According to SevenNet-l3i5 (machine-learned potential), NbPd$_{2}$ (space group Immm) (remark: without LO-TO splitting) has a highest phonon wavenumber at q = 0 (without LO–TO splitting) of 198 cm^-1.
According to EAM (force field), TaPt$_{5}$ (space group C2/m) ((001)-plane biaxial strain: +3%) (remark: without LO-TO splitting) has a highest phonon wavenumber at q = 0 (without LO–TO splitting) of 155 cm^-1.
At the r2SCAN level, TiMnPt$_{2}$ (space group I4/mmm) (remark: without LO-TO splitting) shows a highest phonon wavenumber at q = 0 (without LO–TO splitting) of 264 cm^-1.
At the r2SCAN level, D1a WNi$_{4}$ (uniaxial strain ε = -1.2% along [110]) (remark: without LO-TO splitting) shows a highest phonon wavenumber at q = 0 (without LO–TO splitting) of 274 cm^-1.
At the SevenNet-0 (machine-learned potential) level, Pd$_{3}$In (space group Pm$\bar{3}$m) (uniaxial strain ε = +0.8% along [110]) (remark: without LO-TO splitting) shows a highest phonon wavenumber at q = 0 (without LO–TO splitting) of 167 cm^-1.
At the PET-OMAD-S (machine-learned potential) level, PtBiTe (space group Pmn2$_{1}$) (uniaxial ε_[001] = +2.4%, ε$_{⊥}$ = 0) (remark: without LO-TO splitting) shows a highest phonon wavenumber at q = 0 (without LO–TO splitting) of 152 cm^-1.
According to r2SCAN, Fr$_{2}$MoOI$_{5}$ (space group I4mm) (uniaxial strain ε = -4.5% along [110]) (remark: not the ground state; without LO-TO splitting) has a highest phonon wavenumber at q = 0 (without LO–TO splitting) of 982 cm^-1.
At the PET-OMAD-S (machine-learned potential) level, W$_{2}$CuAl (space group Pmmm) (remark: without LO-TO splitting) shows a highest phonon wavenumber at q = 0 (without LO–TO splitting) of 346 cm^-1.
According to PET-OMAD-S (machine-learned potential), Cu$_{2}$HgI$_{4}$ (copper tetraiodomercurate) (space group P$\bar{4}$2m) (remark: without LO-TO splitting) has a highest phonon wavenumber at q = 0 (without LO–TO splitting) of 151 cm^-1.
According to HSE06, Mg$_{3}$Cu$_{2}$In (space group P4/mmm) ((001)-plane biaxial strain: +0.75%) (remark: doubtful: this method may have relaxed the cell to another structure than the given one; without LO-TO splitting) has a highest phonon wavenumber at q = 0 (without LO–TO splitting) of 260 cm^-1.
At the r2SCAN level, Heusler NbCo$_{2}$Al ((001)-plane biaxial strain: -0.8%) (remark: without LO-TO splitting) shows a highest phonon wavenumber at q = 0 (without LO–TO splitting) of 332 cm^-1.
According to LDA, D022 niobium trialuminide (remark: without LO-TO splitting) has a highest phonon wavenumber at q = 0 (without LO–TO splitting) of 363 cm^-1.
According to SevenNet-l3i5 (machine-learned potential), LaPdMgGa2 (space group F222) (remark: without LO-TO splitting) has a highest phonon wavenumber at q = 0 (without LO–TO splitting) of 240 cm^-1.
According to r2SCAN, Sn$_{3}$Si$_{5}$GeC$_{3}$ (space group Cm) ((001)-plane biaxial strain: -1.5%) (remark: without LO-TO splitting) has a highest phonon wavenumber at q = 0 (without LO–TO splitting) of 723 cm^-1.
According to HSE06+D3(BJ), CN$_{6}$O (space group Pnma) (remark: without LO-TO splitting) has a highest phonon wavenumber at q = 0 (without LO–TO splitting) of 2355 cm^-1.
At the MACE-MPA-0 (machine-learned potential) level, Cd$_{3}$Pt$_{6}$CoNi$_{2}$ (space group C2/m) (remark: without LO-TO splitting) shows a highest phonon wavenumber at q = 0 (without LO–TO splitting) of 215 cm^-1.
At the PBEsol level, CsCa$_{2}$InCl$_{6}$ (space group R3) (remark: without LO-TO splitting) shows a highest phonon wavenumber at q = 0 (without LO–TO splitting) of 260 cm^-1.
At the HSE06 level, Ti3Zn2Sn (space group P4/mmm) (on the lattice of Ti3Zn2Ga) (remark: without LO-TO splitting) shows a highest phonon wavenumber at q = 0 (without LO–TO splitting) of 264 cm^-1.
At the PBEsol level, K2AlH5 (space group P4/mmm) (remark: without LO-TO splitting) shows a highest phonon wavenumber at q = 0 (without LO–TO splitting) of 1513 cm^-1.
According to EAM (force field), Ni$_{5}$Al$_{3}$ (space group Cmmm) ((100)-plane biaxial strain: -1%) (remark: without LO-TO splitting) has a highest phonon wavenumber at q = 0 (without LO–TO splitting) of 417 cm^-1.
According to r2SCAN, Sr2AuBiO6 (space group C2/m) (-0.8% biaxial strain in the (010) plane) (remark: without LO-TO splitting) has a highest phonon wavenumber at q = 0 (without LO–TO splitting) of 682 cm^-1.
At the PET-OMat-S (machine-learned potential) level, rhombohedral Ba2 La1 O6 Ru1 (space group #148) ([11-20] axis strained uniaxially by -2%) (remark: not the ground state; without LO-TO splitting) shows a highest phonon wavenumber at q = 0 (without LO–TO splitting) of 706 cm^-1.
According to PBEsol, hexagonal molybdenum monophosphide (strained +2.4% in shear between [11$\bar{2}$0] and [0001]) (remark: without LO-TO splitting) has a highest phonon wavenumber at q = 0 (without LO–TO splitting) of 433 cm^-1. In experiments on unstrained MoP (P-6m2), the highest zone-centre phonon is 409 cm⁻¹ (single crystal, Raman at room temperature).
According to MACE-MPA-0 (machine-learned potential), LaWO$_{4}$ (space group Cmmm) (remark: without LO-TO splitting) has a highest phonon wavenumber at q = 0 (without LO–TO splitting) of 781 cm^-1.